## CaMgC₃ (Pmn2₁)
PBEsol results
formation energy per atom: 0.0 eV/atom

## NiCu₃Al₃ (R3m)
HSE06 results
remark: doubtful: it includes the strain energy of another functional's geometry
formation energy per atom: -0.2 eV/atom

## Zr₃NbGa₂C₂ (P3m1)
r²SCAN+D3(BJ)+SOC results
remark: doubtful: it includes the strain energy of another functional's geometry
formation energy per atom: -0.8 eV/atom

## Sc₂Sb₂Se₃Te₃ (Cm), isolated sheet, 1L
r²SCAN+rVV10 results
remark: doubtful: it includes the strain energy of another functional's geometry
formation energy per atom: -0.8 eV/atom

## BeCd₂SeTe₂ (Imm2)
PET-OMat-S (machine-learned potential) results
formation energy per atom: -0.4 eV/atom

## CdZn₂STe₂ (P3m1)
mBEEF results
remark: doubtful: it includes the strain energy of another functional's geometry
formation energy per atom: -0.6 eV/atom

## La₁₂PdAuIn₄ (P6̄2m)
r2SCAN results
formation energy per atom: -0.5 eV/atom

## AgCuAl₃ (I4mm)
PET-OMat-S (machine-learned potential) results
formation energy per atom: -0.1 eV/atom

## Ag₁₀Zn₂AsP (I4/mmm)
r²SCAN+SOC results
formation energy per atom: 0.1 eV/atom

## Pb2AlBiO6 (Fm-3m)
BLYP+D3(BJ) results
formation energy per atom: -1.6 eV/atom

## In5PAs4 (Imm2)
r2SCAN results
formation energy per atom: -0.4 eV/atom

## RbKCuAs (Ama2)
PET-OMat-S (machine-learned potential) results
formation energy per atom: -0.3 eV/atom

## Cu₄Al₄S₄Te₃Se (Pm)
HSE06 results
formation energy per atom: -0.7 eV/atom

## brannerite UTi₂O₆
r2SCAN results
formation energy per atom: -3.5 eV/atom
observed: formation enthalpy = -2978 kJ/mol, or -3.429 eV per atom (for the composition U₀.₉₇Ti₂.₀₃O₆, at 298 K, by oxide melt solution calorimetry)

## Rh2Co3 (P-6m2)
LDA results
remark: doubtful: it includes the strain energy of another functional's geometry
formation energy per atom: 0.1 eV/atom

## V₂Sn₂S₅Se₃ (Cm)
SevenNet-0 (machine-learned potential) results
remark: doubtful: it includes the strain energy of another functional's geometry
formation energy per atom: -0.6 eV/atom

## ordered ZnS₀.₁Te₀.₉ (Cm)
AM05 results
remark: doubtful: it includes the strain energy of another functional's geometry
formation energy per atom: -0.4 eV/atom

## NiAsS (Pca21)
PET-OMat-S (machine-learned potential) results
formation energy per atom: -0.3 eV/atom

## Ir5Cu2 (Immm)
r²SCAN+D3(BJ) results
formation energy per atom: 0.1 eV/atom

## Ta3NbSe3S3 (Pm)
BEEF-vdW results
formation energy per atom: -0.9 eV/atom

## K₃ScH₂F₄ (C2/m)
r²SCAN+rVV10 results
formation energy per atom: -2.5 eV/atom

## Ba2SnPb3Te6 (Cm)
BLYP results
remark: doubtful: it includes the strain energy of another functional's geometry
formation energy per atom: -0.9 eV/atom

## NiCu₄ (I4/mmm)
vdW-DF2 results
remark: doubtful: it includes the strain energy of another functional's geometry
formation energy per atom: 0.1 eV/atom

## La₂Y₃SbO₈I₂ (I4mm)
r2SCAN results
formation energy per atom: -3.2 eV/atom

## Ca₈Y (I4/mmm)
r2SCAN results
formation energy per atom: 0.1 eV/atom

## NbWMo2C2 (P21)
r2SCAN results
formation energy per atom: -0.3 eV/atom

## CuAlSSe (Ama2)
r2SCAN results
formation energy per atom: -0.8 eV/atom

## GaGe₂Sb (I4̄2d)
PET-OMat-S (machine-learned potential) results
formation energy per atom: 0.0 eV/atom

## Nb2Mo3Se10 (Cm)
BEEF-vdW results
remark: doubtful: it includes the strain energy of another functional's geometry
formation energy per atom: -0.7 eV/atom

## MgCd₂ZnS₄ (P4̄2m)
LDA results
remark: doubtful: it includes the strain energy of another functional's geometry
formation energy per atom: -0.9 eV/atom

## Pd₃Au₃InSb (Pm)
PBEsol results
formation energy per atom: -0.3 eV/atom

## Ni₃PtSi₄ (Pm)
PBEsol results
formation energy per atom: -0.6 eV/atom